First-principles data

[PBEsol+D3(BJ)] trigonal indium gallium phosphide (InGa2P3) (space group P3m1, no. 156), biaxially strained by +1.5% in the (0001) plane: directional harmonic mean hole mass ⟨1/mh*⟩⁻¹ = 0.193 m0, total energy per atom referenced to zero strain = 5.122 meV per atom, avg. in-plane stress (+ = tension) = 2.501 GPa
[DFT (PBEsol)] orthorhombic Au4CuIn2Sn intermetallic (space group Pmm2, no. 25): volume = 19.4 Å³/atom
[DFT (PBEsol)] monoclinic platinum palladium nickel silicide (PtPd2NiSi4) (space group Pm, no. 6), biaxially strained by +0.75% in the (001) plane: lattice constant a = 5.473 Å, length of lattice vector b = 3.502 Å, unit cell dimension c = 5.880 Å, density ρ = 8.530 g/cc, average distance from each atom to its closest neighbor = 2.376 Å, shortest Si–neighbor distance in the first coordination shell = 2.349 Å
[DFT (PBEsol)] rhombohedral lanthanum yttrium oxide (LaY3O6) (space group R3, no. 146), biaxially strained by -1.5% in the (0001) plane: total energy per atom referenced to zero strain = 6.281 meV per atom, avg. in-plane stress (+ = tension) = -4.354 GPa
[PBE+U] rhombohedral F3 Fe3 O4 Sb1 (space group R32, no. 155): lattice constant a = 14.65 Å, unit cell dimension c = 3.838 Å
[DFT (r2SCAN)] Ge1 Se1, isolated sheet (remark: doubtful: it relaxed to a cell whose proportions differ from the given one's by over 8%): EA = 3.35 eV
[GFN1-xTB (tight binding)] orthorhombic Ge3 Si2 Sn1 (space group Imm2, no. 44), -1% axial strain in the [010] direction: total energy per atom referenced to zero strain = 0.740 meV per atom, tension-positive uniaxial stress = -0.970 GPa
[DFT (r2SCAN)] RuIr3O8 (space group R-3): formation energy = -0.94 eV atom⁻¹
[DFT (PBEsol)] wurtzite MgTe: volume = 33.3 Å³/atom; vs lab value: volume = 32.42 Å³/atom (diffraction)
[DFT (PBEsol)] InPS4 (space group I-4), +1.5% biaxial strain in the (100) plane, other dimensions held: total energy per atom referenced to zero strain = 1.690 meV per atom, avg. in-plane stress (+ = tension) = 0.726 GPa
[DFT (PBE)] CoAl3Cu2 (space group P4mm), at 1.5 GPa: volume = 13.4 Å³/atom
[DFT (LDA)] MoAg (space group Cmmm): volume = 15.4 Å³/atom